Calculated properties

formula & space group & case & measured & theory & remark & result \\
\hline
MnPTe$_3$ & No. 12 & -1% (001) biaxial strain & - & rev-vdW-DF2 & - & lattice constant a 7.244 Å; lattice constant b 11.05 Å; lattice constant c 6.912 Å; density 6.013 g/cm³; mean distance to the nearest neighbour 2.487 Å; shortest distance from P to its first shell of neighbours 2.195 Å \\
ordered Hf$_{1.5}$Zr$_{1.5}$AlN & No. 38 & +1.2% (100) biaxial strain & - & DFT (PBEsol) & - & lattice constant a 8.806 Å; lattice constant b 3.350 Å; lattice constant c 11.51 Å; density 8.719 g/cm³; mean distance to the nearest neighbour 2.368 Å; shortest distance from N to its first shell of neighbours 2.221 Å \\
titanium tungsten vanadium nitride (Ti$_3$W$_2$VN$_6$) & No. 38 & at 6 GPa & - & DFT (PBE) & - & lattice constant a 5.320 Å; lattice constant b 2.866 Å; lattice constant c 14.88 Å; density 9.459 g/cm³; mean distance to the nearest neighbour 2.103 Å; shortest distance from N to its first shell of neighbours 2.084 Å \\
molybdenum rhenium telluride (MoReTe$_4$) & No. 187 & - & - & PBE+D3(BJ) & - & lattice constant a 3.537 Å; lattice constant c 13.41 Å; density 9.055 g/cm³; mean distance to the nearest neighbour 2.706 Å \\
brannerite-type ZnV$_2$O$_6$ & - & - & a = 9.265, b = 3.524, c = 6.589 Å (monoclinic ambient phase, 300 K, powder XRD, on the paper's own axes); ZnV2O6 (C2): density = 4.38 g/cm³ (single crystal, X-ray density) & r2SCAN meta-GGA & - & lattice constant a 9.261 Å; lattice constant b 3.495 Å; lattice constant c 6.574 Å; density 4.431 g/cm³; mean distance to the nearest neighbour 1.746 Å; β of the conventional cell 112.0 ° \\
calcite-type GaBO3 & R-3c & +1.5% biaxial strain in the (0001) plane & unstrained GaBO3 (R-3c): a = 4.566, c = 14.176 Å (100 K, diffraction) & DFT (PBE) & - & lattice constant a 4.702 Å; lattice constant c 14.28 Å; density 4.685 g/cm³; mean distance to the nearest neighbour 1.523 Å; shortest distance from B to its first shell of neighbours 1.393 Å; longest distance from B to its first shell of neighbours 1.393 Å \\
ordered InP$_{0.5}$As$_{0.5}$ & No. 8 & +1.6% (001) biaxial strain & - & DFT (PBEsol) & - & lattice constant a 22.33 Å; lattice constant b 4.302 Å; lattice constant c 7.275 Å; density 5.086 g/cm³; mean distance to the nearest neighbour 2.583 Å; shortest distance from As to its first shell of neighbours 2.617 Å \\
strontium titanium ruthenium oxide (Sr$_2$TiRuO$_6$) & No. 87 & - & - & DFT (PBE) & - & lattice constant a 5.572 Å; lattice constant c 7.886 Å; density 5.699 g/cm³; mean distance to the nearest neighbour 2.121 Å; shortest distance from Sr to its first shell of neighbours 2.742 Å; longest distance from Sr to its first shell of neighbours 2.833 Å \\
Ru & - & - & a = 2.706 Å (hexagonal, 293 K), density = 12370 kg/m³ (293 K) & DFT (PBEsol) & - & lattice constant a 2.692 Å; lattice constant c 4.245 Å; density 12.60 g/cm³; mean distance to the nearest neighbour 2.631 Å \\
intermetallic Mn$_2$Pd$_3$Ag$_3$ & No. 107 & +0.75% uniaxial strain parallel to [001] & - & DFT (PBE) & - & lattice constant a 3.986 Å; lattice constant c 16.22 Å; density 9.700 g/cm³; mean distance to the nearest neighbour 2.770 Å; shortest distance from Mn to its first shell of neighbours 2.721 Å; longest distance from Mn to its first shell of neighbours 2.992 Å \\
yttrium scandium antimonide (YScSb$_4$) & No. 38 & -1.2% (100) biaxial strain & - & DFT (PBE) & - & lattice constant a 4.468 Å; lattice constant b 4.262 Å; lattice constant c 16.31 Å; density 6.639 g/cm³; mean distance to the nearest neighbour 3.122 Å; shortest distance from Sc to its first shell of neighbours 3.128 Å \\
Hf$_5$CN$_4$ & No. 166 & - & - & DFT (PBEsol) & - & lattice constant a 3.201 Å; lattice constant c 39.08 Å; density 13.80 g/cm³; mean distance to the nearest neighbour 2.251 Å; shortest distance from C to its first shell of neighbours 2.257 Å; longest distance from C to its first shell of neighbours 2.257 Å \\
Ti$_3$VC$_2$N$_2$ & No. 166 & - & - & DFT (PBE) & - & lattice constant a 3.003 Å; lattice constant c 29.42 Å; density 5.345 g/cm³; mean distance to the nearest neighbour 2.112 Å; shortest distance from C to its first shell of neighbours 2.099 Å; longest distance from C to its first shell of neighbours 2.118 Å \\
intermetallic LuYZrTa & No. 25 & at 2 GPa & - & r2SCAN meta-GGA & - & lattice constant a 3.228 Å; lattice constant b 5.109 Å; lattice constant c 5.836 Å; density 9.248 g/cm³; mean distance to the nearest neighbour 3.077 Å; shortest distance from Zr to its first shell of neighbours 2.998 Å \\
FeNbO4 & Cmmm & -1% biaxial strain in the (001) plane & - & DFT (PBEsol) & not the ground state & lattice constant a 6.463 Å; lattice constant b 6.632 Å; lattice constant c 3.048 Å; density 5.407 g/cm³; mean distance to the nearest neighbour 1.974 Å; shortest distance from Nb to its first shell of neighbours 1.955 Å \\
W$_3$GeSi$_5$ & No. 42 & - & - & DFT (PBEsol) & - & lattice constant a 4.555 Å; lattice constant b 13.66 Å; lattice constant c 7.875 Å; density 10.36 g/cm³; mean distance to the nearest neighbour 2.593 Å; shortest distance from Ge to its first shell of neighbours 2.613 Å \\
Dy9Mn5Cu4 & Pmmm & - & - & DFT (PBE) & - & lattice constant a 3.543 Å; lattice constant b 10.48 Å; lattice constant c 10.61 Å \\
Co2HfSi2 & I4/mmm & +1.2% biaxial strain in the (001) plane & - & DFT (PBEsol) & - & lattice constant a 3.733 Å; lattice constant c 9.428 Å; density 8.910 g/cm³; mean distance to the nearest neighbour 2.353 Å; shortest distance from Hf to its first shell of neighbours 2.881 Å; longest distance from Hf to its first shell of neighbours 3.007 Å \\
vulcanite CuTe & - & - & a = 3.154, b = 4.093, c = 6.962 Å (vulcanite, orthorhombic Pmmn, on the paper's own axes), density = 7.1 g/cm³ & r2SCAN+D3(BJ) & - & lattice constant a 3.218 Å; lattice constant b 3.957 Å; lattice constant c 7.039 Å; density 7.083 g/cm³; mean distance to the nearest neighbour 2.582 Å \\
CaC2-type LaC$_2$ & - & at 6 GPa & LaC2 (C11, CaC2 type, I4/mmm) at ambient pressure: a = 3.92, c = 6.55 Å; LaC2 (I4/mmm) at ambient pressure: density = 5.35 g/cm³ (293 K) & DFT (PBE) & - & lattice constant a 3.858 Å; lattice constant c 6.491 Å; density 5.601 g/cm³; mean distance to the nearest neighbour 1.729 Å; shortest distance from C to its first shell of neighbours 1.294 Å; longest distance from C to its first shell of neighbours 1.294 Å \\
tetragonal PbTiO$_3$ & No. 99 & +1% (001) biaxial strain & unstrained PbTiO3 (macedonite, tetragonal perovskite, P4mm): density = 7.82 g/cm³; unstrained PbTiO3 (tetragonal perovskite type, P4mm): a = 3.896, c = 4.136 Å & DFT (PBE) & - & lattice constant a 3.880 Å; lattice constant c 4.655 Å; density 7.181 g/cm³; mean distance to the nearest neighbour 1.997 Å; shortest distance from Ti to its first shell of neighbours 1.745 Å; longest distance from Ti to its first shell of neighbours 1.745 Å \\
hafnium tungsten oxide (HfWO$_5$) & No. 31 & -1% (010) biaxial strain & - & DFT-LDA & - & lattice constant a 3.773 Å; lattice constant b 3.891 Å; lattice constant c 12.99 Å; density 7.699 g/cm³; mean distance to the nearest neighbour 1.879 Å; shortest distance from W to its first shell of neighbours 1.775 Å \\
scandium indium gallium oxide (ScInGa$_2$O$_6$) & No. 146 & - & - & DFT (PBE) & - & lattice constant a 5.253 Å; lattice constant c 14.22 Å; density 5.794 g/cm³; mean distance to the nearest neighbour 2.001 Å; shortest distance from Sc to its first shell of neighbours 2.067 Å; longest distance from Sc to its first shell of neighbours 2.223 Å \\
scandium bismuth titanium oxide (ScBi$_2$TiO$_6$) & No. 146 & -3% (0001) biaxial strain & - & DFT (PBE) & - & lattice constant a 5.632 Å; lattice constant c 14.40 Å; density 7.642 g/cm³; mean distance to the nearest neighbour 2.081 Å; shortest distance from Bi to its first shell of neighbours 2.386 Å; longest distance from Bi to its first shell of neighbours 2.538 Å \\